Simulation summary

Within HSE06, SrTi2GeO6 in P4/mmm (on the lattice of SrTi2SnO6) is found to have a theoretical E<sub>gap</sub> of 3.4 eV.
Within PET-OMat-S (machine-learned potential), TiBi<sub>2</sub>AlO<sub>6</sub> in R3 ([11-20]–[0001] shear strain: +0.75%) is found to have an elastic strain energy of 0.101 meV atom⁻¹ and a shearing stress of 0.346 GPa.
Within r2SCAN, ordered Sn<sub>0.5</sub>Si<sub>0.5</sub>O<sub>2</sub> in Cmmm (ε = +1.6% along [100], all other strain components zero) is found to have an elastic strain energy of 3.936 meV atom⁻¹ and a uniaxial stress (tension positive) of 8.393 GPa.
Within PET-OMat-S (machine-learned potential), FeCo<sub>9</sub> in Amm2 is found to have a volume per atom of 11 Å³/atom.
Within LDA, Pd<sub>2</sub>HgFeO<sub>4</sub> in C2/m is found to have an E<sub>form</sub> of -0.8 eV atom⁻¹.
Within r2SCAN, wurtzite CdSe (at 4 gigapascals) is found to have a theoretical smallest direct gap of 1.365 eV. Experiment gives CdSe (P63mc) at ambient pressure a band gap of 1.7 eV (300 K).
Within PBEsol, TaNbO<sub>5</sub> in P2/m (remark: doubtful) is found to have an electron band mass of 0.41 m_0.
A two-dimensional (2D) nanosheet of ordered Hg<sub>0.5</sub>Zn<sub>0.5</sub>Cl<sub>2</sub> was studied in r²SCAN+rVV10, where its E<sub>vac</sub> − E<sub>VBM</sub> equals 7.8 eV.
Within PBE, MgFeO2 in Pmmm (+0.5% biaxial strain in the (001) plane) is found to have a maximum distance from O to its first-shell neighbors of 2.156 Å and a strain perpendicular to the (001) plane of -0.433 %.
AgHgAsTe<sub>3</sub> in Cc was studied in SevenNet-l3i5 (machine-learned potential), where its E<sub>form</sub> equals -0.1 eV atom⁻¹.
Within PBEsol, WSiC<sub>2</sub> in P-4m2 is found to have an electronic density of states near the Fermi level (within about 0.2 eV) of 0.676 states/eV per atom, an average Fermi velocity of 4.081 10⁵ m/s, a G<sub>VRH</sub> of 70.07 GPa, a Hill Young's modulus E<sub>H</sub> of 190.3 GPa, an elastic stiffness coefficient c<sub>11</sub> of 352.1 GPa and an elastic stiffness coefficient c<sub>12</sub> of 122.3 GPa.
2H-CuAlO<sub>2</sub> in P6<sub>3</sub>/mmc (-2% biaxial strain parallel to (0001)) was studied in CHGNet 0.3.0 (machine-learned potential), where its volume per atom equals 10 Å³/atom. Measurements on unstrained CuAlO2 (P63/mmc) find a volume of 9.99 Å³/atom (diffraction).
CrTaO<sub>4</sub> in Pmn2<sub>1</sub> was studied in AM05 (remark: doubtful: it includes the strain energy of another functional's geometry), where its E<sub>form</sub> equals -2.3 eV atom⁻¹.
SnSi<sub>5</sub>Ge<sub>6</sub> in C2 ([010] axis strained uniaxially by +1%) was studied in HSE06@PBE, where its theoretical smallest direct gap equals 1.014 eV.
Within vdW-DF-cx, Cu2ZnTiS4 in I-42m, tetragonal is found to have a G<sub>VRH</sub> of 17.02 GPa, a Hill Young's modulus E<sub>H</sub> of 47.94 GPa, an elastic stiffness coefficient c<sub>11</sub> of 106.2 GPa, an elastic stiffness coefficient c<sub>12</sub> of 85.48 GPa and an elastic stiffness coefficient c<sub>13</sub> of 76.68 GPa.
pyrochlore Bi<sub>2</sub>Sn<sub>2</sub>O<sub>7</sub> was studied in WC, where its hole effective mass m<sub>h</sub>* harmonically averaged over directions equals 3.085 m_0.